Within PBEsol, tetragonal Ru2Si3 (P-4c2) is found to have an effective mass of electrons of 1.44 m_0. Experiment gives Ru2Si3 (orthorhombic, Pbcn) an electron mass of 3.9 m_e (Hall mobility and Seebeck). Within PBE, B1 KI is found to have a ν_VRH of 0.263, a polycrystalline longitudinal sound velocity of 2.519 km s⁻¹, a polycrystalline transverse sound velocity of 1.429 km s⁻¹ and a Debye temperature from elastic constants of 131.7 K. Experiment gives it a Poisson's ratio of 0.29 (NaCl structure, polycrystal, 298 K, Voigt-Reuss-Hill average of single-crystal constants, from single-crystal elastic constants), a longitudinal speed of sound of 2.623 km/s, a transverse speed of sound of 1.375 km/s (rock salt, single crystal, 300 K, Hill average of single-crystal constants, ultrasonic pulse) and a Debye temperature of 132 K (rocksalt, calorimetric, low-temperature limit). Fe1 Ni4 Pt1 (P3m1, trigonal) (+1% biaxial strain in the (0001) plane, other dimensions held) was studied in PBEsol, where its total magnetic moment per atom equals 0.90 μ_B/atom. Fe (I4/mmm) (-1% biaxial strain in the (100) plane) was studied in PBE, where its lattice parameter c equals 3.644 Å, its mass per unit volume equals 8.769 g/cm³, its average nearest-neighbor distance equals 2.394 Å, its distance from iron to the closest atom in its first coordination shell equals 2.394 Å, its longest Fe bond length in the first coordination shell equals 2.494 Å and its strain component in the direction normal to (100) equals 0.231 %. In the lab, unstrained Fe (Im-3m) shows a density of 7897 kg/m³ (293 K). B1 Cs1 Ni1 O3 (P212121, orthorhombic) was studied in PBE+U, where its total magnetic moment per atom equals 0.00 μ_B/atom. Ca1 Mg2 (P63/mmc, hexagonal) was studied in PET-OMat-S (machine-learned potential), where its average volume per atom equals 28.2 Å³/atom. In experiments on it, the volume is 28.74 Å³/atom (293 K, diffraction). Within PBE, C1 N2 Ti2 V1 (Imm2, orthorhombic) is found to have a ΔHf of -1.32 eV per atom. InGa2N2Sb (Imm2) (-2% biaxial strain in the (001) plane) was studied in PBEsol, where its density of states within about 0.2 eV of the Fermi energy equals 0.168 states/eV per atom and its ⟨σ∥⟩ (tension positive) equals -3.187 GPa. Na1 Nb1 O3 (R3m, rhombohedral) (+1.5% biaxial strain in the (0001) plane, other dimensions held) was studied in PBE+D3(BJ)-ATM+SOC, where its E_strained − E_unstrained equals 5.767 meV per atom and its ⟨σ∥⟩ (tension positive) equals 4.672 GPa. Bi1 Se4 Ta1 (Cmmm, orthorhombic) was studied in LDA, where its density of states within about 0.2 eV of the Fermi energy equals 0.236 states/eV per atom. Within r2SCAN+rVV10, Al1 As1 B1 N1 (P-6m2, hexagonal) is found to have an average volume per atom of 16.9 Å³/atom. Mn5 Ni1 O8 (P1, triclinic) was studied in r2SCAN, where its total magnetic moment per atom equals 0.64 μ_B/atom.